DFT results

With DFT (r2SCAN), we obtain for Al_i in cubic Zr3Zn3N (space group Fd-3m) (remark: with one Zn atom pushed out of its site) a voltage for one added Al atom of -0.67 V and a volume that one added Al atom takes up of 22.8 Å³.

Calculations on monoclinic Pb2CdTeO6 (space group C2/c) with hybrid DFT (HSE06) yield a volume of 14.2 Å³ per atom.

With DFT (r2SCAN), we obtain for a (2 0 -1)-oriented surface of monoclinic Ta4CN (space group C2/m) a surface energy of 2.33 J/m².

With DFT (r2SCAN), we obtain for hexagonal MnCuGa (space group P6_3/mmc) a formation energy of -0.19 eV per atom.

Calculations on Zr3WN6 (space group Ia-3) with r2SCAN, without spin-orbit coupling, over all directions yield a mean electron effective mass of 0.77 electron masses.

With r2SCAN+rVV10, we obtain for the (010) surface of C49 TiSi2 (space group Cmcm) a surface energy of 2.03 J/m².

With DFT (r2SCAN), we obtain for a (1 0 2)-oriented surface of monoclinic InAsTe3 (space group P2_1/c) a work function of 5.19 eV.

With hybrid DFT (HSE06), we obtain for orthorhombic Na2NiVF7 (space group Imma) a largest atomic moment of 1.75 μB, a magnetisation of 0.00 T and a lead of parallel spins over the best other order of -10 meV per magnetic atom.

Calculations on Ge4SeS3 (space group P-1) with r2SCAN+D4 yield a bulk modulus of 27 GPa.

Calculations on tetragonal TiMnGa2 (space group P4/mmm) with DFT (r2SCAN) yield a net magnetic moment of 0.76 μB per atom.

Calculations on a (0 0 1)-oriented surface of orthorhombic Pt2S3 (space group Pmmn) with DFT (r2SCAN) yield an adsorption energy of O by r2SCAN of 1.53 eV, an adsorption energy of OH by r2SCAN of 1.93 eV and an adsorption energy of O less that of OH by r2SCAN of -0.40 eV.

Experiment gives MgGeO3 (Pbca) an optical gap of 5.68 eV (polycrystal, 295 K, diffuse reflectance). Calculations on rhombohedral MgGeO3 (space group R3c) with hybrid DFT (HSE06) yield a calculated least direct gap of 4.71 eV and a calculated band gap with spin-orbit coupling of 4.64 eV.

With DFT (r2SCAN), we obtain for tetragonal TiCo4Al3 (space group I4/mmm) a bulk modulus of 176 GPa.

With DFT (r2SCAN), we obtain for a (1 2 1)-oriented surface of orthorhombic DyRhO3 (remark: 4f levels left out) an ionization potential of 5.14 eV.

With DFT (r2SCAN), we obtain for the (001) surface of Sr23CaSn4O32 (space group Cmmm) a surface energy of 0.61 J/m².

Calculations on Cs16Hg7SnI8Br24 (space group Cm) with HSEsol yield a formation energy of -1.35 eV per atom.

With DFT (r2SCAN), we obtain for a (2 1 1)-oriented surface of cubic VCr (space group Pm-3m) a work function of 3.96 eV.

With DFT (r2SCAN), we obtain for tetragonal HfRhCu2 (space group I4/mmm) a net magnetic moment of 0.00 μB per atom.

Calculations on tetragonal MgC2 (space group P4_2/mnm) with r2SCAN+rVV10 yield a volume of 12.6 Å³ per atom.

Calculations on rhombohedral HoFeI (space group R-3m) with r2SCAN+rVV10 (remark: 4f moments left out; the magnetic order is undecided) yield a largest atomic moment of 1.77 μB, a magnetisation of 0.17 T, a size of the spin polarisation at Fermi level of 65 % and a lead of parallel spins over the best other order of 0.0 meV per magnetic atom.

With r2SCAN+rVV10, we obtain for Lu3SbSe2 (space group P-3m1) a shear modulus of 41 GPa and a Young's modulus of 107 GPa.

Experimentally, Y4Al2O9 (P21/c) has a volume of 13.60 Å³/atom (293 K, diffraction). With DFT (r2SCAN), we obtain for yttrium aluminium monoclinic (Y4Al2O9) a volume of 13.6 Å³ per atom.

In experiments on Ba2MgWO6 (Fm-3m), the bulk modulus is 137 GPa (powder, high-pressure equation of state). With r2SCAN+U, we obtain for double perovskite Ba2MgWO6 (space group Fm-3m) a bulk modulus of 135 GPa.

With hybrid DFT (HSE06), we obtain for tetragonal Cd3SiO5 (space group P4/nmm) a calculated least direct gap of 2.55 eV and a calculated band gap with spin-orbit coupling of 2.54 eV.

Calculations on orthorhombic CuSbTe (space group Pnma) with hybrid DFT (HSE06) yield a calculated least direct gap of 0.46 eV and a calculated band gap with spin-orbit coupling of 0.11 eV.

With DFT (r2SCAN), we obtain for rhombohedral Ce4Si3S12 (space group R3c) a formation energy of -1.67 eV per atom.

Calculations on trigonal Y8Sc18AlN27 (space group P3m1) with r2SCANh yield a net magnetic moment of 0.00 μB per atom.

With r2SCAN+rVV10, we obtain for chalcopyrite MgSiP2 (face: (2 1 1)) a share of the equilibrium shape on {211} of 0.0 %.

Calculations on monoclinic NiGeSb (space group P2_1/c) with r2SCAN+rVV10 yield a shear modulus of 61 GPa and a Young's modulus of 154 GPa.

Calculations on monoclinic BaAs2P (space group C2/m) with DFT (r2SCAN) yield a binding energy of a hydrogen-like donor of 30.8 meV, an orbital radius of a hydrogen-like donor of 15.4 Å and a static permittivity that screens a point charge of 15.1.

Calculations on TiTe3 (space group P21/m) with r2SCAN+D4 yield a shear modulus of 15 GPa and a Young's modulus of 38 GPa.

Calculations on Zn_Ga in orthorhombic RbGaO2 (space group Pbca) with the study of a defect (r2SCAN, against HSE06's band edges, with one trapped carrier's self-interaction removed) yield a defect's formation energy in mid-gap, under the growth that favours it of 0.44 eV.